crystal  symmetry  system  experimental value  functional  remark  result
Cs$_4$PBr  No. 166  neutral V$_{\mathrm{Cs}}$ (next to 1 Br, 6 Cs and 3 P), 24-atom cell  -  LDA  -  density of states within about 0.4 eV of the Fermi level 0.395 states/eV per atom
TiNbAl6  C2/m  neutral Al vacancy (next to 8 Al, 1 Nb and 3 Ti), 24-atom cell  -  SCAN  -  density of states within about 0.4 eV of the Fermi level 0.465 states/eV per atom
Heusler GaMnCo$_2$  No. 225  -  ordered moment 3 μB (L21, for Mn)  PBEsol  -  density of states within about 0.4 eV of the Fermi level 0.648 states/eV per atom; spin polarisation near the Fermi level 57.01 %; largest spin moment on one atom 2.602 μB
Co$_3$Pt$_3$Fe$_2$  No. 115  neutral Fe$_{\mathrm{Co}}$ (next to 4 Co, 4 Fe and 4 Pt), 32-atom cell  -  PBE  -  density of states within about 0.4 eV of the Fermi level 0.929 states/eV per atom; spin polarisation near the Fermi level -46.39 %; net spin moment of the cell 49.42 μB; largest spin moment on one atom 2.993 μB
ordered SrNiSi$_{0.5}$Ge$_{0.5}$  No. 25  neutral V$_{\mathrm{Ge}}$, 24-atom cell  -  BLYP  -  density of states within about 0.4 eV of the Fermi level 0.727 states/eV per atom
TaHfC$_2$  No. 8  N$_{\mathrm{C}}$ (site 1 of 6), 8.33% N  -  PBEsol  -  density of states within about 0.4 eV of the Fermi level 0.267 states/eV per atom
NbSiC2  P63mc  -  -  r2SCAN  -  density of states within about 0.4 eV of the Fermi level 0.380 states/eV per atom
SnSi$_2$  No. 8  -  -  LDA  doubtful  density of states within about 0.4 eV of the Fermi level 0.095 states/eV per atom
WTi2VO8  Cmm2  neutral O vacancy (site 1 of 4), 24-atom cell  -  PBE  -  density of states within about 0.4 eV of the Fermi level 0.433 states/eV per atom; spin polarisation near the Fermi level 38.10 %; net spin moment of the cell 5.969 μB; largest spin moment on one atom 1.512 μB
anti-rutile Ti$_2$N  -  neutral O$_{\mathrm{i}}$, 24-atom cell  -  LDA  -  density of states within about 0.4 eV of the Fermi level 0.481 states/eV per atom
ordered Si$_{1.5}$Ge$_{0.5}$C  No. 25  -  -  WC  -  density of states within about 0.4 eV of the Fermi level 0.132 states/eV per atom
NbHfN$_2$  No. 156  -  -  PBEsol  doubtful: the average over energy may be far from the value at the Fermi level itself, and can even change the other way  density of states within about 0.4 eV of the Fermi level 0.346 states/eV per atom
Hf2Se3Te  P3m1  As substituting for Se (site 3 of 3), 1 in 12  -  PBE+D3(BJ)  -  density of states within about 0.4 eV of the Fermi level 0.226 states/eV per atom
ZnTa$_2$Si  No. 47  -  -  PBEsol  -  density of states within about 0.4 eV of the Fermi level 0.448 states/eV per atom
Ni3InBi  P-6m2  neutral In vacancy, 30-atom cell  -  LDA  -  density of states within about 0.4 eV of the Fermi level 0.809 states/eV per atom
Sn$_2$Ag$_2$Sr  No. 139  -  -  PBE  -  density of states within about 0.4 eV of the Fermi level 0.363 states/eV per atom
ZnCu$_2$Zr$_3$  No. 227  neutral Zn$_{\mathrm{Zr}}$, 24-atom cell  -  revTPSS  -  density of states within about 0.4 eV of the Fermi level 0.967 states/eV per atom
Ag2Cu3Se4  P-43m  Li substituting for Ag (site 1 of 2), 1 in 8  -  PBEsol  -  density of states within about 0.4 eV of the Fermi level 0.629 states/eV per atom
Hf2Zr2NbN5  R3m  -  -  PBEsol  -  density of states within about 0.4 eV of the Fermi level 0.332 states/eV per atom
Ta$_5$Zr$_2$C$_7$  No. 12  B$_{\mathrm{C}}$ (site 3 of 4), 1 in 21  -  r²SCAN+D3(BJ)  -  density of states within about 0.4 eV of the Fermi level 0.270 states/eV per atom
Ti2SiGe  P21/m  -  -  PBE  -  density of states within about 0.4 eV of the Fermi level 0.455 states/eV per atom
CuO  No. 186  Ga$_{\mathrm{Cu}}$, 25% Ga  -  LAK  doubtful  density of states within about 0.4 eV of the Fermi level 0.624 states/eV per atom
Al$_5$Co$_4$Ti$_3$  No. 6  -  -  PBEsol  -  density of states within about 0.4 eV of the Fermi level 0.745 states/eV per atom
ordered TiCl$_{1.5}$IBr$_{0.5}$  No. 6  -  -  PBE+D3(BJ)  -  density of states within about 0.4 eV of the Fermi level 0.500 states/eV per atom; largest spin moment on one atom 0.036 μB; energy of mixing from Ti2Cl3I3 and Ti2Cl3Br3 in the Pm structure 3.695 meV/atom
Sc4Ir7Si6  Im-3m  Sb substituting for Si, 1 in 12  -  PBEsol  -  density of states within about 0.4 eV of the Fermi level 0.381 states/eV per atom
Ru2CoNi  Pmmm  -  -  vdW-DF-C09  -  density of states within about 0.4 eV of the Fermi level 1.387 states/eV per atom; spin polarisation near the Fermi level -3.90 %; largest spin moment on one atom 0.735 μB
face-centered cubic Co  -  -  Co (cubic close-packed (fcc), nanocrystalline, Fm-3m): ordered moment 1.8 μB (film, 21.6 nm, for Co, 300 K, SQUID magnetometry)  revTPSS  -  density of states within about 0.4 eV of the Fermi level 1.040 states/eV per atom; spin polarisation near the Fermi level -72.59 %; largest spin moment on one atom 1.717 μB
MoNbN$_2$  No. 164  In$_{\mathrm{Mo}}$, 1 in 8  -  PBEsol  -  density of states within about 0.4 eV of the Fermi level 0.381 states/eV per atom
Zr$_3$C$_2$  No. 167  (0001) surface plane, 8.0 Å film  -  PBE  -  density of states within about 0.4 eV of the Fermi level 0.877 states/eV per atom
WMoIrCo4Cu  Pm, monoclinic  -  -  r2SCAN  -  density of states within about 0.4 eV of the Fermi level 0.858 states/eV per atom; energy of mixing from WMoIrCo5 and WMoIrCu5 in the Amm2 structure 62.03 meV/atom
NbV$_2$Te$_6$  No. 12  -  -  r2SCAN  -  density of states within about 0.4 eV of the Fermi level 0.478 states/eV per atom
NiPtSi$_2$  No. 31  -  -  PBE  -  density of states within about 0.4 eV of the Fermi level 0.298 states/eV per atom